First-principles data

Task: estimate the HSE06 result for Mg2GaSbN4 in Pm, No. 6.
Answer: average volume per atom 12.9 Å³/atom

Q: What does PET-MAD-S 1.6 (machine-learned potential) give for LaRuSn in P4/nmm, No. 129?
A: The G_Hill is 29.24 GPa, the Hill-averaged Young's modulus is 75.56 GPa, the single-crystal elastic constant C11 is 109.8 GPa, the single-crystal elastic constant C12 is 80.18 GPa, the single-crystal elastic constant C13 is 26.91 GPa and the single-crystal elastic constant C33 is 83.14 GPa.

Q: What does mBEEF give for Zr2MnZn in P4/mmm, No. 123?
A: The formation energy is -0.13 eV/atom.

Q: What does WC give for ordered Ga0.4Al0.6P in Cm, No. 8 (under uniaxial strain of +1.5% in the [100] direction)?
A: The calculated smallest direct gap is 1.834 eV.

Q: What does B3PW91 give for HfGeN2O in I4mm?
A: The calculated smallest direct gap is 2.421 eV.

Task: estimate the HSE06 result for cubic hafnium(IV) nitride in I-43d, No. 220 (+2.4% [111] uniaxial strain, lateral dimensions fixed).
Answer: average electron effective mass 0.39 m_0

Task: estimate the r2SCAN result for Co12Cu3Pd in P-6m2, No. 187.
Answer: magnetic moment 1.36 μB/atom

Task: estimate the r²SCAN+rVV10 result for Cu2Se3 in Cmcm, No. 63 (+2.4% isotropic strain within the (010) plane).
Answer: D(E) averaged from about 0.2 eV below to about 0.2 eV above EF 0.488 states/eV per atom, strain energy per atom 5.010 meV atom⁻¹ and average in-plane stress (tensile positive) 1.586 GPa

Q: What does r²SCAN0 give for LiNbO3-type zinc metastannate in R3c, No. 161?
A: The average volume per atom is 11.1 Å³/atom.

Q: What does r2SCAN give for Al8N2P4SbAs in Fmm2 (+4.5% uniaxial strain along [001])?
A: The d_max from As to its first coordination shell is 2.435 Å and the mean transverse normal strain is -1.342 %.

Q: What does SevenNet-0 (machine-learned potential) give for ordered W0.25Mo0.75N in C2/m, No. 12 (under uniaxial strain of +2% in the [001] direction)?
A: The strain energy per atom is 3.583 meV atom⁻¹ and the uniaxial stress σ (positive in tension) is 5.843 GPa.

Task: estimate the LDA result for a sheet of InCl3 (on the lattice of InBr3).
Answer: IP 8.40 eV

Q: What does r2SCAN give for CrRh4NiAl2 in P4/mmm, No. 123?
A: The D(E) averaged from about 0.2 eV below to about 0.2 eV above EF is 0.875 states/eV per atom, the electron spin polarization in an energy window around EF is -6.69 % and the largest on-site spin moment is 2.837 Bohr magnetons.

Task: estimate the r²SCAN+D3(BJ) result for C18H10F2N2O4 in P-1, No. 2 (remark: without LO-TO splitting).
Answer: highest-frequency Γ mode without LO–TO splitting 3240 1/cm

In the lab, InTaO4 (P2/c) shows a volume of 11.98 Å³/atom (diffraction).
Q: What does r2SCAN give for wolframite indium tantalate in P2/c, No. 13?
A: The average volume per atom is 12.2 Å³/atom.

Q: What does r2SCAN give for RbKC2O2 in Cmcm, No. 63 (under uniaxial strain of -1.5% in the [010] direction)?
A: The average electron effective mass is 0.64 m_0.

Task: estimate the vdW-DF-cx result for Cs2ZrClBr5 in I4mm, No. 107 (remark: doubtful).
Answer: average electron effective mass 1.44 m_0

Task: estimate the MACE-MPA-0 (machine-learned potential) result for VPd7Ge2 in I4/mmm, No. 139.
Answer: bulk modulus B 139 GPa

Q: What does DD-r²SCANH give for C4Br4S3 in P-1 (at 3 GPa)?
A: The calculated smallest direct gap is 2.999 eV.

Q: What does PET-MAD-S 1.6 (machine-learned potential) give for C14H18Br2At2N2 in P-1, No. 2 (under uniaxial strain of -0.75% in the [100] direction)?
A: The strain energy per atom is -0.002 meV atom⁻¹ and the uniaxial stress σ (positive in tension) is -0.028 GPa.

Task: estimate the r2SCAN result for Sc4Sb2PS in P4/mmm (on the lattice of Sc4Sb2PSe).
Answer: average distance from each atom to its closest neighbor 2.826 Å and S-site bond length averaged over the 6 nearest neighbours 2.828 Å

Q: What does PBEsol give for CsNa2Sb in R3m?
A: The average volume per atom is 41.6 Å³/atom.

Task: estimate the LC-ωPBE result for bcc sulfur hexafluoride in Im-3m, No. 229 (at p = 8 GPa).
Answer: calculated smallest direct gap 15.61 eV

Q: What does PBEsol give for PdPtB in Fdd2, No. 43?
A: The calculated E_gap is 0.00 eV.